DFT results

formula & space group & case & method & result & observed \\
\hline
BiAu5 & #155 & - & PBE & V/N 20.1 Å³/atom & - \\
TaAs & #225 & - & r²SCAN & E_f -0.03 eV atom⁻¹ & - \\
GaAl3N4 & P-4m2 & -3.6% biaxial strain in the (110) plane & GW (G0W0 from PBE) & calculated band gap 4.41 eV & GaAl3N4 (alloy, P63mc): band gap 5.2 eV (film, doped, 295 K, photoluminescence) \\
Cs2AuF4 & I4/mmm & +2.4% biaxial strain in the (001) plane & PBEsol & cell length a 4.798 angstrom; c lattice constant 13.59 angstrom; ρ_calc 5.721 g/cm^3; average distance from each atom to its closest neighbor 2.389 angstrom; shortest center-to-vertex distance in the Au coordination polyhedron 2.040 angstrom; distance from gold to the furthest atom in its first coordination sphere 2.399 angstrom & - \\
WC-type NbN & - & (0001) biaxial strain, ε = -1.5% & r²SCAN & density of states N(E) averaged over approximately EF ± 0.2 eV 0.079 states/eV per atom; strain energy 12.39 meV per atom; mean in-plane stress σ∥ (positive = tensile) -12.18 GPa & - \\
InBiO3 & #62 & - & PBE & distance from bismuth to the furthest atom in its first coordination sphere 2.287 angstrom & - \\
RbLaHfZrO6 & Cm & - & HSE06@PBE & calculated min. direct gap 5.582 eV & - \\
Sn3SiC4 & #215 & (001) biaxial strain, ε = -0.75% & PBEsol & V/N 14.2 Å³/atom & - \\
Ge2SbInTe5 & #156 & P3m1 ordered phase, 10% dissimilar pairs & r²SCAN+rVV10 & ρ_calc 6.441 g/cm^3; average distance from each atom to its closest neighbor 2.927 angstrom; cell length a 4.217 angstrom; c lattice constant 34.15 angstrom & Ge2SbInTe5 (trigonal, P-3m1): density 6.4356 g/cm³ (X-ray density from lattice parameters) \\
K5NBr2 & P4/mmm & at 0.5 GPa & PBE+D3 & calculated band gap 0.00 eV & - \\
RhCo & P-6m2 & - & r²SCAN+rVV10 & E_f 0.01 eV atom⁻¹ & - \\
Y5Sb3 & #193 & under uniaxial strain of +1% in the [1-100] direction & PET-MAD-S 1.6 (machine-learned potential) & strain energy 0.906 meV per atom; uniaxial stress σ (positive in tension) 1.074 GPa & - \\